Q: What does OFR2 give for GaZnAgSe₃ [Cm]?
A: The volume per atom is 23.6 Å³/atom.

Q: What does HSE06 give for SrSbH [P2₁/m]?
A: The volume per atom is 26.3 Å³/atom.

Task: estimate the r2SCAN result for Ag2Ga2S3Te [C2].
Answer: volume per atom 23.5 Å³/atom

Task: estimate the r2SCAN+D3(BJ) result for ordered In₀.₅Ga₀.₅S [R3m].
Answer: volume per atom 23.9 Å³/atom

Task: estimate the r2SCAN+D3(BJ)-ATM result for PdF₄ [Fdd2].
Answer: volume per atom 12.3 Å³/atom
In the lab, it shows a volume of 12.57 Å³/atom (diffraction).

Task: estimate the r2SCAN result for AlBP₂ [R3m] (4.5 GPa).
Answer: volume per atom 15.4 Å³/atom

Q: What does MACE-MPA-0 (machine-learned potential) give for Ga₄N₃P [P3m1]?
A: The volume per atom is 13.6 Å³/atom.

Q: What does HSE06 give for CrV2ScN [P4/mmm] (remark: doubtful: the cells may be in different spin or electronic states, so their differences needn't come from the stated change)?
A: The volume per atom is 12.5 Å³/atom.

Q: What does TM give for In₂CuLiTe₄ [I4̄2m]?
A: The volume per atom is 30.7 Å³/atom.

Task: estimate the PBEsol result for IrPb₂O₃ [Immm].
Answer: volume per atom 15.6 Å³/atom

Q: What does r2SCAN give for PNO [Cc] (-1.5% (001) biaxial strain)?
A: The volume per atom is 12.2 Å³/atom.

Task: estimate the r2SCAN result for ilmenite-type ZnGeO₃ (-2.4% (0001) biaxial strain).
Answer: volume per atom 9.6 Å³/atom

Q: What does optB88-vdW give for MoNbS₄ [Amm2]?
A: The volume per atom is 18.9 Å³/atom.

Q: What does HSE06 give for Cu₃AuPd₂ [P4/mmm]?
A: The volume per atom is 13.9 Å³/atom.

Task: estimate the LDA result for Sn3Pb2Si3 [Amm2].
Answer: volume per atom 29.3 Å³/atom

Q: What does MACE-MPA-0 (machine-learned potential) give for SnSr₂Ba₃S₆ [C2]?
A: The volume per atom is 30.7 Å³/atom.